TASK run on zinc blende scandium nitride (space group F-43m) finished: calculated band gap = 3.5 eV [experimental value: ScN (rock salt, Fm-3m): band gap = 1.2 eV (ARPES)]
HISS run on InCuAu3 (space group Pmmn) finished: calculated band gap = 0.0 eV
r2SCAN+rVV10 run on CoPSe (cobalt phosphoselenide) (space group Pbca), (0 0 1) slab, 16.6 Å thick film finished: calculated band gap = 0.5 eV
PBEsol run on Ta2TiO6 (space group P42/mnm), (001) surface, 17.8 Å film finished: calculated band gap = 0.0 eV